Formula & Symmetry & Case & experiment & Method & Remark & Result \\
\hline
manganese(II) iodide (MnI2) & - & isolated sheet & - & PBE & - & hole conductivity effective mass (directional harmonic mean) 0.549 mₑ; maximum atom-resolved spin moment 4.471 μB \\
Ru8CuAl7 & I4/mmm & +1% biaxial strain in the (001) plane & - & r2SCAN & - & average DOS within approximately ±0.4 eV of the Fermi level 0.806 states/eV per atom; strain energy 2.833 meV per atom; average of the two in-plane principal stresses (tension taken as positive) 3.360 GPa \\
ZrSiC2 & R3m & - & - & PBE & - & average electron effective mass 0.49 mₑ \\
CuLaC2O6 & R-3 & - & - & SevenNet-0 (machine-learned potential) & - & elastic stiffness c11 54.60 GPa; elastic stiffness c12 135.9 GPa; elastic stiffness c13 49.51 GPa; elastic stiffness c33 74.56 GPa; elastic stiffness c44 -17.62 GPa \\
Ta2Nb3C5 & Immm & - & - & r2SCAN & - & E_f -0.72 eV per atom \\
indium phosphide (InP) & - & - & band gap = 1.35 eV (sphalerite, at Γ) & MS2 & - & theoretical bandgap energy 1.00 eV \\
CsBiO2 & R-3m & - & - & PBE & - & volume 20.6 Å3/atom \\
PtNi3SiGe3 & Pm & - & - & PBEsol & - & average DOS within approximately ±0.2 eV of the Fermi level 0.314 states/eV per atom \\
Ge3Si5 & Amm2 & +2% (100) biaxial strain & - & Tersoff (force field) & without LO-TO splitting & highest Γ-point phonon frequency 493 cm-1 \\
YScInN3 & Imm2 & - & - & PBE & - & theoretical Eg^dir 1.507 eV \\
CaCdCo5Zn5 & P3m1 & - & - & MACE-MPA-0 (machine-learned potential) & - & E_f 0.04 eV per atom \\
GeSe & - & sheet & - & PBE & - & EA 3.39 eV \\
germanium dioxide (GeO2) & P6422 & - & GeO2 (P42/mnm): volume = 9.20 Å³/atom (diffraction) & rigid-ion Morse (force field) & - & volume 17.1 Å3/atom \\
MnP-type palladium monosilicide & - & - & - & LDA & - & average DOS within approximately ±0.4 eV of the Fermi level 0.286 states/eV per atom \\
orthorhombic zinc tin nitride & Pna21 & - & - & PBE & doubtful: the gap is so narrow that the bands may be crossed or inverted & theoretical Eg^dir 0.108 eV \\
Ti2SiGe & P21/m & +0.5% biaxial strain in the (001) plane & - & PET-OMat-S (machine-learned potential) & - & volume 15.7 Å3/atom \\
VHf2S3Se3 & P3m1 & - & - & vdW-DF-cx & doubtful: it includes the strain energy of another functional's geometry & E_f -1.37 eV per atom \\
zinc-blende GaAs & F-43m & +1.2% biaxial strain in the (110) plane & - & LDA & - & strain energy 3.154 meV per atom; average of the two in-plane principal stresses (tension taken as positive) 1.872 GPa \\
Al8P7As & Cm & +2% biaxial strain in (010), no Poisson relaxation & - & PBEsol & - & mean nearest-neighbor separation 2.346 Å; shortest bond length from Al to its first coordination sphere 2.408 Å; maximum distance from Al to its first-shell neighbors 2.670 Å \\
WVO4 & P21/c & no spin & - & r2SCAN & - & average DOS within approximately ±0.4 eV of the Fermi level 0.563 states/eV per atom \\
RuCoAl2 & Fm-3m & - & - & r2SCAN & - & E_f -0.64 eV per atom \\
Sn4S3Te5 & Pm & - & - & r2SCAN+D3(BJ) & - & volume 28.9 Å3/atom \\
K2AgF4 & Cmmm & - & - & LDA & doubtful & average DOS within approximately ±0.4 eV of the Fermi level 0.494 states/eV per atom \\
Fe4Co3Ni & P4/mmm & - & - & LDA & doubtful: it includes the strain energy of another functional's geometry & E_f 0.05 eV per atom \\